According to DFT (r2SCAN), Co2MgGe2 [I4/mmm] has a cell volume per atom of 14.7 A^3/atom. At the DFT (r2SCAN) level, SnBaSb2S6 [Cc] shows a cell volume per atom of 29.9 A^3/atom. According to r2SCAN+U, NiV2O6 [P-1] has a cell volume per atom of 10.9 A^3/atom. Measurements on NiV2O6 (P-1) find a volume of 10.88 Å³/atom (diffraction). According to r2SCAN+rVV10, Al2BiSe5 [C2/m] has a cell volume per atom of 27.0 A^3/atom.